DFT-r2SCAN predicts that NaAlSe$_{2}$ (space group C2) (-2.4% uniaxial strain along [010]) has a calculated E$_{g}$ of 3.3 eV.

HSE06+D3(BJ) predicts that C2F6O3 (space group P-1) (at 1.5 GPa) has a calculated E$_{g}$ of 7.8 eV.

PET-MAD-S 1.6 (machine-learned potential) gives IrRhZnGa (space group F-43m) a bulk modulus K of 197 GPa.

revTPSS predicts that La2Ni2GeSi (space group P-6m2) has a calculated E$_{g}$ of 0.0 eV.

PET-MAD-S 1.6+D3(BJ) (machine-learned potential) gives ordered Mg$_{0.25}$Hg$_{0.75}$Se (space group I$\bar{4}$2m) a bulk modulus K of 49 GPa.

DFT-r2SCAN gives Zr$_{6}$CN$_{5}$ (space group P4/mmm) a ρ(300 K) of 18 micro-ohm cm.

DD-RSH-CAM predicts that KSr$_{2}$O$_{6}$I (space group R$\bar{3}$) (+1.5% biaxial strain in the (11-20) plane) (remark: doubtful: the cells may differ in a second way, such as a distortion that only some of them made, so their differences needn't come from the stated change) has a calculated E$_{g}$ of 7.0 eV.

DFT-HSE06 predicts that CaFe2Al3 (space group P4/mmm) (+3.38% shear strain between [110] and [001]) has a magnetic moment per atom of 0.9 μB/atom.

DFT-PBEsol gives kesterite-type Cu$_{2}$ZnSnSe$_{4}$ (at 1.5 GPa) an average volume per atom of 22 A^3/atom. In the lab, Cu2ZnSnSe4 (I-42m) at ambient pressure shows a volume of 22.93 Å³/atom (diffraction).

DFT-PBEsol predicts that zinc-blende InP (space group F-43m) (+2.4% shear strain between [110] and [001]) has a calculated E$_{g}$ of 0.5 eV. Experimentally, unstrained InP (cubic (-43m), F-43m) has a band gap of 1.35 eV.

optB88-vdW gives Sr$_{3}$Ag$_{2}$Cd$_{2}$P$_{4}$ (space group P$\bar{3}$m1) (remark: doubtful: it includes the strain energy of another functional's geometry) an E$_{form}$ of -0.7 eV/atom.

DFT-r2SCAN predicts that PbSi$_{2}$CGe$_{2}$ (space group P3m1) (+2% biaxial strain in the (11-20) plane) has an ε$_{zz}$ (z normal to the (11$\bar{2}$0) plane) of -0.815 %.

DFT-PBEsol gives ZrCuSn (space group P$\bar{6}$m2) (remark: doubtful) a ρ(300 K) of 104 micro-ohm cm.

r2SCAN+D3(BJ) predicts that GeBiTe$_{3}$ (space group R$\bar{3}$) has a crystallographic density D$_{x}$ of 6.500 g cm⁻³, an average nearest-neighbor distance ⟨d$_{NN}$⟩ of 2.670 Å, an a-axis lattice constant of 7.362 Å, a lattice parameter c of 21.69 Å and a ⟨d⟩ from the Ge site to its 4 NNs of 2.546 Å.

DFT-PBEsol gives In$_{2}$AlGaSbAs$_{3}$ (space group Cm) an E$_{form}$ of -0.2 eV/atom.

DFT-PBEsol gives CuAgGeS$_{2}$Te (space group Cm) (+3% biaxial strain in the (010) plane) an E(ε) − E(0) of 13.82 meV/atom and a ⟨σ$_{∥}$⟩ (tension positive) of 3.249 GPa.

HSE06+D3 gives LaHI2 (space group R3m) a lowest optical-branch frequency at the BZ center (negative for an imaginary mode) of 71.33 1/cm.

DFT-PBEsol predicts that LaSeO$_{3}$F (space group P$\bar{1}$) (remark: without LO-TO splitting) has a top zone-centre optical mode of 820 1/cm.

DFT (LDA) predicts that SrZn$_{2}$GaGe (space group I4mm) has a DOS within ~0.2 eV of E$_{F}$ of 0.223 states/eV per atom.

DFT-HSE06 predicts that B$_{3}$P$_{2}$Sb (space group P3m1) has a calculated E$_{g}$ of 0.9 eV.

PBEsol+DMFT predicts that NiCuN (space group P4/nmm) (at 12 GPa) has a calculated E$_{g}$ of 0.0 eV.

SCAN+rVV10 predicts that Hf2ZrS2Se2Te2 (space group C2/m) has an average volume per atom of 27 A^3/atom.

DFT-PBEsol gives AlB$_{4}$N$_{5}$ (space group I$\bar{4}$m2) (-2.25% biaxial strain in the (001) plane, other dimensions held) a static dielectric constant κ of 8.

DFT-r2SCAN gives CsNa$_{2}$BiBr$_{6}$ (space group R3) (-1.2% biaxial strain in the (0001) plane) (remark: without LO-TO splitting) a top zone-centre optical mode of 172 1/cm.

DFT-PBEsol gives RhIn2 (space group P4/mmm) (on the lattice of CoIn2) a calculated E$_{g}$ of 0.0 eV.

DFT-r2SCAN predicts that Ca2Au3Si (space group R-3m) has a crystallographic density D$_{x}$ of 9.659 g cm⁻³, an average nearest-neighbor distance ⟨d$_{NN}$⟩ of 2.823 Å, an a-axis lattice constant of 5.727 Å, a lattice parameter c of 12.69 Å and a ⟨d⟩ from the Au site to its 12 NNs of 3.014 Å.

DFT-HSE06 predicts that Sc$_{3}$RuAg$_{2}$ (space group P4/mmm) (+2% uniaxial strain along [001]) has a calculated E$_{g}$ of 0.0 eV.

HSE06+D3 predicts that AgAsCO (space group P2$_{1}$/m) has a lowest optical-branch frequency at the BZ center (negative for an imaginary mode) of 32.47 1/cm.

PET-MAD-S 1.6 (machine-learned potential) gives Y$_{2}$Ga$_{2}$AlN$_{5}$ (space group R3m) an E$_{form}$ of -1.0 eV/atom.

rVV10 gives GeAs$_{2}$STe$_{3}$ (space group R3m) a lowest optical-branch frequency at the BZ center (negative for an imaginary mode) of 14.07 1/cm.

MACE-MPA-0 (machine-learned potential) gives ordered PbGe$_{0.75}$Sn$_{0.25}$ (space group P3m1) a lowest optical-branch frequency at the BZ center (negative for an imaginary mode) of 14.51 1/cm.

PET-OMAD-S (machine-learned potential) predicts that Y$_{3}$Zn$_{2}$ (space group Cmmm) has a shear modulus (VRH average) of 20.66 GPa, a Young's modulus (Voigt–Reuss–Hill average) of 54.26 GPa, a Poisson's ratio (Hill) of 0.314, a polycrystalline longitudinal elastic wave velocity v$_{l}$ of 3.748 km/s, a S-wave velocity of the polycrystalline material of 1.953 km/s and a Debye temperature from elastic constants of 224.4 K.